DFT results

[DFT-HSE06] beta-CdP2: calculated least direct gap = 2.30 eV [experiment: band gap 2.02 eV (single crystal, 293 K)]
[HSE06+D3] chalcopyrite ZnSiAs2 (I-42d, tetragonal): calculated least direct gap = 1.70 eV, density = 4.86 g/cm³, energy above competing phases = -101 meV/atom [experiment: smallest direct gap 2.13 eV (chalcopyrite, 300 K, A transition, pseudodirect material), density 4.69 g/cm³ (chalcopyrite, pycnometric)]
[DFT-HSE06] Ru3Sr2O10 (C2, monoclinic): calculated least direct gap = 1.76 eV
[DFT-HSE06] Zr2CdO5 (Cmcm, orthorhombic): calculated least direct gap = 5.21 eV, calculated band gap with spin-orbit coupling = 5.13 eV, density = 5.36 g/cm³, energy above competing phases = 25 meV/atom
[DFT-HSE06] PmHCl2 (R3m) (remark: 4f levels left out): calculated least direct gap = 5.31 eV, calculated band gap with spin-orbit coupling = 5.23 eV
[r2SCAN+U] SnCrSbO6 (P4_2nm, tetragonal): calculated least direct gap = 2.51 eV
[DFT-HSE06] AgGeSiP3 (Cc, monoclinic): calculated least direct gap = 0.91 eV
[DFT-HSE06] CuIn5Te8 (P-42m): calculated least direct gap = 1.09 eV [experiment: CuIn5Te8 (alloy, I-42m): band gap 0.94 eV (UV-vis absorption)]
[r2SCANh] BeCu2GeS4 (I-42m, tetragonal): calculated least direct gap = 1.54 eV, calculated band gap with spin-orbit coupling = 1.43 eV, density = 4.08 g/cm³, energy above competing phases = 17 meV/atom
[DFT-HSE06] Sn2TiO6 (P4_2/mnm, tetragonal): calculated least direct gap = 3.54 eV
[DFT-HSE06] corundum-type Ta2Mg4O9 (P-3c1, trigonal): calculated least direct gap = 5.98 eV, calculated band gap with spin-orbit coupling = 5.92 eV
[DFT-HSE06] ZnCu2GeTe2S2 (C2, monoclinic): calculated least direct gap = 1.07 eV, calculated band gap with spin-orbit coupling = 0.96 eV
[r2SCANh] CdBeSi2P4 (I-4, tetragonal): calculated least direct gap = 2.15 eV, calculated band gap with spin-orbit coupling = 2.09 eV, density = 3.32 g/cm³, energy above competing phases = 49 meV/atom
[r2SCANh] GaKTe2 (I-42d, tetragonal): calculated least direct gap = 2.33 eV, calculated band gap with spin-orbit coupling = 2.20 eV, density = 4.17 g/cm³, energy above competing phases = 37 meV/atom
[DFT-HSE06] RuY2O6 (P2_1/c, monoclinic): calculated least direct gap = 1.35 eV
[DFT-HSE06] InF3 (R-3c, rhombohedral): calculated least direct gap = 6.48 eV [experiment: band gap 8.2 eV]
[r2SCANh] CdCu2SiSe4 (Pmn2_1, orthorhombic): calculated least direct gap = 1.49 eV, calculated band gap with spin-orbit coupling = 1.46 eV, density = 5.41 g/cm³, energy above competing phases = -21 meV/atom
[DFT-HSE06] Ag2HgGeSe2S2 (Pmn21): calculated least direct gap = 1.04 eV, density = 5.88 g/cm³
[DFT-HSE06] AuSbF6 (R-3, rhombohedral): calculated least direct gap = 2.42 eV
[DFT-HSE06] cotunnite-type SrH2: calculated least direct gap = 4.92 eV
[DFT-HSE06] langasite-type TaGa3Ba3Si2O14: calculated least direct gap = 5.74 eV, calculated band gap with spin-orbit coupling = 5.62 eV
[r2SCANh] ScAlO3 (P63cm): calculated least direct gap = 6.26 eV, density = 3.92 g/cm³, energy above competing phases = 13 meV/atom [experiment: ScAlO3 (perovskite, Pnma): density 4.28 g/cm³]
[DFT-HSE06] In2BaP2 (P6_3/mmc, hexagonal): calculated least direct gap = 0.79 eV
[DFT-HSE06] Sn2CdBeP4 (I-4, tetragonal): calculated least direct gap = 1.59 eV
[DFT-HSE06] CrP2O7 (P2_1, monoclinic): calculated least direct gap = 2.10 eV
[DFT-HSE06] HfS2O8 (Pnma, orthorhombic): calculated least direct gap = 6.25 eV
[DFT-HSE06] La2Sr2O5 (Cmcm, orthorhombic): calculated least direct gap = 4.58 eV, calculated band gap with spin-orbit coupling = 4.48 eV
[DFT-HSE06] ordered ZnGeAs0.5P1.5 (C2, monoclinic): calculated least direct gap = 1.94 eV, calculated band gap with spin-orbit coupling = 1.80 eV, density = 4.44 g/cm³, energy above competing phases = 4 meV/atom
[DFT-HSE06] RhSbS (P2_13, cubic): calculated least direct gap = 1.84 eV
[DFT-HSE06] Na3SbS3 (P2_13, cubic): calculated least direct gap = 3.30 eV, calculated band gap with spin-orbit coupling = 3.15 eV
[DFT-HSE06] LiIn5S8 (F-43m): calculated least direct gap = 1.68 eV, calculated band gap with spin-orbit coupling = 1.64 eV, density = 4.42 g/cm³, energy above competing phases = -3 meV/atom
[DFT-HSE06] BiTeBr (P3m1, trigonal): calculated least direct gap = 1.75 eV [experiment: smallest direct gap 0.5 eV (295 K, absorption edge)]